First-principles data

| Compound | Symmetry | System | Theory | Remark | Result | observed |
|---|---|---|---|---|---|---|
| ScSrGeH | #187 | - | PBE | - | isotropic shear modulus μ (Hill approximation) 27.40 GPa; E_Hill 69.25 GPa; polycrystalline Poisson's ratio ν (Hill average) 0.264; polycrystalline longitudinal sound velocity 4.625 km/s; vt (polycrystal) 2.621 km/s; elastic Debye temperature θD 312.2 K | - |
| Sn2CGe | P3m1 | - | PET-OMat-S (machine-learned potential) | - | isotropic shear modulus μ (Hill approximation) 31.38 GPa; E_Hill 80.80 GPa; elastic constant C11 97.38 GPa; elastic constant C12 41.17 GPa; elastic constant C13 41.17 GPa; elastic constant C33 133.6 GPa | - |
| pyrochlore Zr2Lu2O7 | - | - | PBE | - | isotropic shear modulus μ (Hill approximation) 88.57 GPa; E_Hill 225.9 GPa; elastic constant C11 308.1 GPa; elastic constant C12 97.10 GPa; elastic constant C44 78.78 GPa | - |
| infinite-layer FeCaO2 | #123 | on the lattice of CaCuO2 | PET-OMat-S (machine-learned potential) | - | isotropic shear modulus μ (Hill approximation) 64.36 GPa; E_Hill 163.0 GPa; elastic constant C11 241.6 GPa; elastic constant C12 62.28 GPa; elastic constant C13 65.95 GPa; elastic constant C33 182.1 GPa | - |
| fluorite TiO2 | #225 | - | LDA | - | isotropic shear modulus μ (Hill approximation) 92.54 GPa; E_Hill 250.9 GPa; elastic constant C11 664.7 GPa; elastic constant C12 101.9 GPa; elastic constant C44 33.85 GPa | TiO2 (P42/mnm): shear modulus 111.6 GPa (Hill average of measured elastic constants); TiO2 (tetragonal): Young's modulus 283 GPa |
| ZnCuMg2S4 | #99 | - | PET-OMAD-S (machine-learned potential) | - | isotropic shear modulus μ (Hill approximation) 47.50 GPa; E_Hill 120.9 GPa; elastic constant C11 151.3 GPa; elastic constant C12 56.39 GPa; elastic constant C13 57.43 GPa; elastic constant C33 153.6 GPa | - |
| CuAu-ordered GaInSb2 | - | - | vdW-DF | doubtful | isotropic shear modulus μ (Hill approximation) 19.68 GPa; E_Hill 49.50 GPa; elastic constant C11 62.62 GPa; elastic constant C12 14.48 GPa; elastic constant C13 24.49 GPa; elastic constant C33 54.16 GPa | - |
| Hf3TiS8 | P2/m | - | PET-OMAD-S+D3(BJ) (machine-learned potential) | - | isotropic shear modulus μ (Hill approximation) 34.36 GPa; E_Hill 83.37 GPa; polycrystalline Poisson's ratio ν (Hill average) 0.213 | - |
| GaAs | - | - | r2SCAN | - | isotropic shear modulus μ (Hill approximation) 47.04 GPa; E_Hill 116.5 GPa; elastic constant C11 118.3 GPa; elastic constant C12 52.01 GPa; elastic constant C44 59.45 GPa | shear modulus 46.6 GPa, Young's modulus 119 GPa (single crystal), C11 118.77 GPa (β-ZnS type, single crystal, 298 K), C12 53.8 GPa (cubic, single crystal), C44 59.4 GPa (zincblende, single crystal, pure) |
| Ba2HfTiO6 | Fm-3m | - | SevenNet-l3i5 (machine-learned potential) | - | isotropic shear modulus μ (Hill approximation) 95.25 GPa; E_Hill 238.3 GPa; elastic constant C11 282.6 GPa; elastic constant C12 98.10 GPa; elastic constant C44 97.31 GPa; polycrystalline Poisson's ratio ν (Hill average) 0.251 | - |
| LiCaAs | #189 | - | PET-OMAD-S (machine-learned potential) | - | isotropic shear modulus μ (Hill approximation) 36.94 GPa; E_Hill 87.25 GPa; elastic constant C11 83.19 GPa; elastic constant C12 19.14 GPa; elastic constant C13 25.91 GPa; elastic constant C33 105.9 GPa | - |
| Al3P2As | I-4m2 | - | MACE-MPA-0 (machine-learned potential) | - | isotropic shear modulus μ (Hill approximation) 42.04 GPa; E_Hill 109.7 GPa; elastic constant C11 159.2 GPa; elastic constant C12 44.91 GPa; elastic constant C13 76.21 GPa; elastic constant C33 127.4 GPa | - |
| cubic TiBaO3 | #221 | - | PET-MAD-S 1.6 (machine-learned potential) | - | isotropic shear modulus μ (Hill approximation) 114.5 GPa; E_Hill 280.3 GPa; elastic constant C11 302.1 GPa; elastic constant C12 103.0 GPa; elastic constant C44 125.7 GPa; polycrystalline Poisson's ratio ν (Hill average) 0.224 | Young's modulus 120 GPa (cubic, ceramic, above Tc), C11 214 GPa (cubic), C12 140 GPa (cubic), C44 119 GPa (cubic); TiBaO3 (tetragonal, P4mm): shear modulus 67 GPa (polycrystal, 293 K, isotropic average from single-crystal data), Poisson's ratio 0.332 (293 K, polycrystal average from single-crystal data) |
| HfY2SiO7 | #8 | - | MACE-MPA-0 (machine-learned potential) | - | isotropic shear modulus μ (Hill approximation) 36.29 GPa; E_Hill 97.71 GPa; polycrystalline Poisson's ratio ν (Hill average) 0.346; polycrystalline longitudinal sound velocity 5.542 km/s; vt (polycrystal) 2.688 km/s; elastic Debye temperature θD 365.3 K | - |
| HgZn5S6 | #156 | - | Stillinger-Weber (force field) | - | isotropic shear modulus μ (Hill approximation) 22.68 GPa; E_Hill 62.01 GPa; elastic constant C11 106.0 GPa; elastic constant C12 59.22 GPa; elastic constant C13 62.81 GPa; elastic constant C33 120.0 GPa | - |
| NiHfSi | #216 | - | PET-OMat-S+D3(BJ) (machine-learned potential) | - | isotropic shear modulus μ (Hill approximation) 97.57 GPa; E_Hill 244.6 GPa; elastic constant C11 306.9 GPa; elastic constant C12 94.85 GPa; elastic constant C44 92.29 GPa; polycrystalline Poisson's ratio ν (Hill average) 0.254 | - |
| SnGe9Si6 | #156 | - | GFN1-xTB (tight binding) | - | isotropic shear modulus μ (Hill approximation) 31.40 GPa; E_Hill 82.33 GPa; elastic constant C11 115.6 GPa; elastic constant C12 58.32 GPa; elastic constant C13 41.44 GPa; elastic constant C33 140.3 GPa | - |
| cubic PbZrO3 | Pm-3m | - | optB88-vdW | - | isotropic shear modulus μ (Hill approximation) 81.56 GPa; E_Hill 209.8 GPa; elastic constant C11 313.5 GPa; elastic constant C12 88.19 GPa; elastic constant C44 65.56 GPa | C11 180 GPa (cubic perovskite, single crystal, paraelectric phase, just above Tc, slightly clamped, Brillouin light scattering), C44 71.3 GPa (cubic perovskite, single crystal, paraelectric phase, about 151 K above the antiferroelectric transition, Brillouin light scattering) |
| Cu3Au-type SnPt3 | - | - | CHGNet 0.3.0 (machine-learned potential) | - | isotropic shear modulus μ (Hill approximation) 13.39 GPa; E_Hill 39.41 GPa; elastic constant C11 249.1 GPa; elastic constant C12 222.7 GPa; elastic constant C44 13.51 GPa; polycrystalline Poisson's ratio ν (Hill average) 0.472 | - |
| fcc Ti | - | - | CHGNet 0.3.0 (machine-learned potential) | - | isotropic shear modulus μ (Hill approximation) 6.03 GPa; E_Hill 17.66 GPa; elastic constant C11 87.54 GPa; elastic constant C12 81.03 GPa; elastic constant C44 9.09 GPa; polycrystalline Poisson's ratio ν (Hill average) 0.465 | Ti (P63/mmc): Poisson's ratio 0.345 (polycrystal); Ti (alpha, P63/mmc): Young's modulus 105 GPa (polycrystal); Ti (α (hcp), P63/mmc): shear modulus 45.6 GPa (293 K) |
| antifluorite Mg2Ge | Fm-3m | - | r2SCAN | - | isotropic shear modulus μ (Hill approximation) 50.23 GPa; E_Hill 116.5 GPa; elastic constant C11 125.8 GPa; elastic constant C12 22.63 GPa; elastic constant C44 49.35 GPa | shear modulus 46.8 GPa (Voigt average from measured stiffnesses), C11 117.9 GPa, C12 23 GPa (single crystal, 298 K, adiabatic), C44 47 GPa (single crystal, 298 K, adiabatic) |
| FeRu | #221 | - | PET-OMat-S (machine-learned potential) | - | isotropic shear modulus μ (Hill approximation) 92.53 GPa; E_Hill 238.0 GPa; elastic constant C11 248.2 GPa; elastic constant C12 153.9 GPa; elastic constant C44 145.0 GPa; polycrystalline Poisson's ratio ν (Hill average) 0.286 | - |
| TiSiC2 | #156 | - | SevenNet-0 (machine-learned potential) | - | isotropic shear modulus μ (Hill approximation) 58.72 GPa; E_Hill 161.7 GPa; elastic constant C11 324.6 GPa; elastic constant C12 164.4 GPa; elastic constant C13 162.0 GPa; elastic constant C33 351.7 GPa | - |
| RuB2 | Fddd | - | PET-OMat-S (machine-learned potential) | - | isotropic shear modulus μ (Hill approximation) 178.7 GPa; E_Hill 444.9 GPa; polycrystalline Poisson's ratio ν (Hill average) 0.245; polycrystalline longitudinal sound velocity 8.361 km/s; vt (polycrystal) 4.860 km/s; elastic Debye temperature θD 772.5 K | RuB2 (Pmmn): Young's modulus 366 GPa (polycrystal, nanoindentation); RuB2 (orthorhombic layered, puckered boron honeycomb, Pmmn): Debye temperature 720 K (calorimetric, low-temperature heat capacity) |